| formula | symmetry | case | functional | remark | result | experiment |
|---|---|---|---|---|---|---|
| LiIrBi2O6 | R3, no. 146 | - | r2SCAN+rVV10 | - | atomic volume 12.3 Å³/atom | - |
| SrCa2F6 | P-31m, no. 162 | - | LDA | - | VRH shear modulus G 23.80 GPa; Young's modulus E in the Hill approximation 63.11 GPa; elastic modulus C11 117.0 GPa; elastic modulus C12 63.42 GPa; elastic modulus C13 53.71 GPa | - |
| K2ThCu2S4 | C2/m, no. 12 | - | N12 | - | atomic volume 22.5 Å³/atom | - |
| B4P2AsSb | Amm2, no. 38 | at 2.5 GPa | PBEsol | - | atomic volume 13.3 Å³/atom | - |
| ScN (scandium(III) nitride) | P-6m2, no. 187 | - | vdW-DF2 | without LO-TO splitting | ω_max(Γ) 302 1/cm | ScN (Fm-3m): highest zone-centre phonon = 340.7 cm⁻¹ (film, spectroscopic ellipsometry) |
| SiO2 (silicon(IV) oxide) | Cc, no. 9 | -0.8% biaxial strain in the (010) plane | non-SCC DFTB (tight binding) | - | energy relative to the unstrained structure 0.439 meV per atom; mean biaxial stress (tension positive) -0.615 GPa | - |
| AuF | I4/mmm | - | r2SCAN+rVV10 | - | wavenumber of the lowest-lying optical phonon at the Brillouin zone centre (negative if imaginary) 28.05 1/cm | - |
| YCu3AgZn2 | Fmm2, no. 42 | - | r2SCAN | - | ρ_calc 8.006 g/cm3; average nearest-neighbour interatomic distance 2.538 Å; unit cell dimension a 5.024 Å; lattice parameter b 9.393 Å; c 9.110 Å; Cu–neighbour distance averaged over the 11 closest atoms 2.742 Å | - |